crystal & symmetry & case & theory & result & measured \\
\hline
monoclinic TiMo$_3$Te$_8$ & Pm & nanosheet, 2 ML & r2SCAN+rVV10 & mean density of states in a window of roughly ±0.2 eV centred on E$_F$ 0.374 states/eV per atom & - \\
CoNiGeSi & Pmm2 & (110) surface, 6.8 Å film & DFT-PBE & E$_{vac}$ − E$_F$ 4.68 eV & - \\
trigonal ordered AlSe$_{0.75}$S$_{0.25}$ & P3m1 & neutral vacant Se site (site 3 of 3), 32-site supercell & r2SCAN+rVV10 & theoretical maximum gap around the Fermi energy 0.886 eV; theoretical energy of the lowest unoccupied state relative to the highest occupied state 0.886 eV & - \\
MoSSe & Cm & sheet, 2 layers & HSE06@PBE & theoretical band gap E$_g$ 1.65 eV & MoSSe (P3m1): band gap 1.96 eV (film, 1 layer, 13 K, scanning tunnelling spectroscopy) \\
NbW & Cmme & (010) surface, 6.9 Å film & DFT-PBE & theoretical band gap E$_g$ 0.00 eV & - \\
α-PbO2-type titanium dioxide & - & (100) face, d$_{slab}$ = 6.8 Å & DFT-PBEsol & surface energy γ 1.28 J m-2 & TiO2 (rutile, P42/mnm): mean surface energy 2.2 J/m² (calorimetry) \\
orthorhombic ordered CuCl$_{0.5}$Br$_{0.5}$ & Pmc2$_1$ & (010) face, d$_{slab}$ = 19.9 Å & DFT-r2SCAN & ionization energy 5.17 eV & - \\
monoclinic aluminum chloride & C2/m & nanosheet, 1-layer & HSE06@PBE & theoretical smallest direct gap 7.121 eV & - \\
CuPt-ordered InP$_{0.5}$As$_{0.5}$ & - & (11$\bar{2}$0) face, d$_{slab}$ = 10.6 Å & revPBE & ionization energy 4.88 eV & - \\
monoclinic NaLiY$_2$Se$_4$ & C2/m & - & MACE-MPA-0 (machine-learned potential) & volume per atom 24.8 A^3/atom & - \\
Hf2TeSeS2 & - & sheet & MACE-MPA-0 (machine-learned potential) & mixing energy relative to isostructural HfSeS and HfTeS sheets -1.821 meV/atom & - \\
orthorhombic B$_5$P$_3$As$_2$ & Imm2 & - & PET-OMat-S (machine-learned potential) & incompressibility 139 GPa & - \\